DFT results

- cubic PdTe2 (Pa-3): PBE cell parameter a 6.708 Å
- tetragonal BAlP2 (P-4m2), Zn incorporated on the Al sublattice, 1 in every 8 substituted: PBEsol cell parameter a 3.443 Å, cell parameter along the c axis 5.243 Å, average bond length at the dopant site (4 nearest neighbors) 2.293 Å, relative change in mean atomic volume -0.884 %
- rutile SnO2 (P4_2/mnm): PBE cell parameter a 4.832 Å, cell parameter along the c axis 3.243 Å, mass density 6.611 g/cm³, nearest-neighbor distance averaged over all atoms 2.092 Å, mean bond length at the Sn site for 6-fold coordination 2.093 Å [observed: a = 4.738, c = 3.187 Å (tetragonal), density 6.99 g/cm³]
- GeSi3 (Cmcm): r2SCAN cell parameter a 7.765 Å, unit-cell parameter b 10.97 Å, cell parameter along the c axis 3.886 Å, mass density 3.148 g/cm³, nearest-neighbor distance averaged over all atoms 2.361 Å, shortest distance between non-H atoms 2.350 Å
- trigonal In3SbBi2 (P3m1), Ge incorporated on the In sublattice (next to 1 Bi and 3 Sb), with 8.33% germanium: PBEsol cell parameter a 4.701 Å, cell parameter along the c axis 11.46 Å, average bond length at the dopant site (4 nearest neighbors) 2.776 Å, relative change in mean atomic volume -0.623 %
- rhombohedral Al3InO6 (R3): r2SCAN cell parameter a 4.952 Å, cell parameter along the c axis 13.31 Å
- monoclinic LiBO2: r2SCAN cell parameter a 5.835 Å, unit-cell parameter b 4.357 Å, cell parameter along the c axis 6.369 Å, mass density 2.261 g/cm³, nearest-neighbor distance averaged over all atoms 1.494 Å, conventional unit-cell parameter β 115.5 deg [observed: a = 5.853, b = 4.346 Å (monoclinic, infinite BO2 chains, single crystal, P2_1/c setting, single-crystal XRD, on the paper's own axes), density 2.18 g/cm³]
- monoclinic SnGeSe4 (C2/m): PBE+D3(BJ) cell parameter a 13.63 Å, unit-cell parameter b 3.728 Å, cell parameter along the c axis 12.87 Å, mass density 5.888 g/cm³, nearest-neighbor distance averaged over all atoms 2.622 Å, conventional unit-cell parameter β 119.0 deg
- NbMo3S8 (Imm2), N substituting for S (site 4 of 4), 6.25% N: PBE+D3(BJ) cell parameter a 3.178 Å, unit-cell parameter b 23.94 Å, cell parameter along the c axis 5.511 Å, average bond length at the dopant site (3 nearest neighbors) 1.997 Å, relative change in mean atomic volume -0.418 %
- MnP-type PtGe (Pnma): PBEsol cell parameter a 5.739 Å, unit-cell parameter b 3.702 Å, cell parameter along the c axis 6.090 Å, mass density 13.74 g/cm³, nearest-neighbor distance averaged over all atoms 2.487 Å, min. internuclear distance 2.487 Å [observed: a = 5.75, b = 3.72, c = 6.11 Å (powder, X-ray diffraction, on the paper's own axes)]
- MoP (P-6m2): r2SCAN cell parameter a 3.236 Å, cell parameter along the c axis 3.182 Å, mass density 7.305 g/cm³, nearest-neighbor distance averaged over all atoms 2.454 Å, min. internuclear distance 2.454 Å [observed: a = 3.222, c = 3.191 Å (hexagonal), density 7.5 g/cm³]
- D03 Cu3Al (Fm-3m): LDA cell parameter a 5.694 Å [observed: a = 5.84 Å (β1, unstable phase, about 300 C)]